First-principles data

Crystal & Symmetry & Case & lab value & Functional & Remark & Result \\
\hline
tetragonal Ta₃Co₂Ni₄ & I4/mmm & - & - & r2SCAN & - & net spin moment 0.00 μB per atom \\
Mo9O26 & P2/c & - & volume 13.86 Å³/atom (diffraction) & r²SCAN+U & - & cell volume per atom 14.3 Å3/atom \\
tetragonal CaBeSi₂S₆ & I4/mcm & - & - & r²SCAN+rVV10 & - & formation energy per atom -1.18 eV per atom \\
tetragonal InTe₂ & I4/mcm & - & - & r²SCAN+rVV10 & - & cell volume per atom 30.9 Å3/atom \\
triclinic cupric perrhenate & P1̄ & - & CuRe2O8 (C2/m): saturation moment per atom 0.09091 μB (powder, 2 K, VSM M-H curve to 9 T) & r²SCAN+U+rVV10 & the magnetic order is undecided & maximum magnetic moment on an individual atom 0.77 Bohr magnetons; volume magnetization μ0M 0.07 T; min(E_non-FM) − EFM 0.0 meV per magnetic atom \\
monoclinic VW₈O₂₅ & P2₁/m & - & - & r2SCAN & - & maximum magnetic moment on an individual atom 0.96 Bohr magnetons; volume magnetization μ0M 0.04 T; magnitude of the spin polarization at the Fermi level 32 %; min(E_non-FM) − EFM 12 meV per magnetic atom \\
trigonal KCu₃Co₄Mn₂O₁₂ & P321 & - & - & r²SCAN+U & - & bulk elastic modulus 93 GPa \\
tetragonal Ta₄PtC₄ & I4/m & - & - & PBEsol & - & volumetric mass density 14.64 g/cm3; energy relative to competing phases 238 meV per atom; electronic DOS g(EF) 0.30 per eV per atom \\
GeWO4 & Cmmm & - & - & HSE06 & - & cell volume per atom 10.2 Å3/atom \\
monoclinic BeSnAsP & Cc & - & - & HSE06 & - & calculated lowest direct bandgap 1.55 eV; calculated band gap with SOC 1.33 eV \\
O3-NaScO₂ & R3̄m & (101̄4) surface plane & - & r2SCAN & - & ionization energy 5.00 eV \\
monoclinic copper(II) metaborate & P2₁/c & - & - & r2SCAN & - & net spin moment 0.00 μB per atom \\